Compound, Space group, System, observed, Theory, Remark, Result
LaYScAlO6, R3, -, -, SCAN, doubtful, hole mass (harmonic mean over directions) 1.067 m_e
InAlO3, R3m, -2.25% biaxial strain parallel to (10-10), -, GGA-PBE, -, "energy relative to the unstrained cell 11.11 meV/atom; mean in-plane stress, positive in tension -6.925 GPa"
HfTi2N2O, I4mm, -4.5% biaxial strain parallel to (001), -, LDA, -, lattice constant a 2.911 Å; lattice constant c 13.30 Å; density 9.381 g/cm³; mean distance to the nearest neighbour 2.052 Å; shortest distance from O to its first shell of neighbours 2.070 Å; longest distance from O to its first shell of neighbours 2.337 Å
Co3Pt3PdZn, P4mm, -, -, MACE-MPA-0 (machine-learned potential), without LO-TO splitting, highest zone-center phonon frequency 222 cm-1
Mo3SiO4, Imm2, on the lattice of Ti3SiO4, -, GGA-PBEsol, -, density of states within about 0.2 eV of the Fermi level 0.631 states/eV per atom
BiNbO4, P-4m2, -, "BiNbO4 (P-1): band gap = 3.36 eV (powder, diffuse reflectance)", GGA-PBE, -, calculated smallest direct gap 0.994 eV
Ga4Al2P5As, Pmm2, -, -, GGA-PBEsol, -, lowest optical phonon at the zone centre (negative if imaginary) 60.95 cm⁻¹; mean electronic relative permittivity 10.13; long-wavelength refractive index (mean over directions) 3.183
ordered Si0.5Ge0.5, P3m1, -, -, GFN1-xTB (tight binding), -, volume 23.1 Å³/atom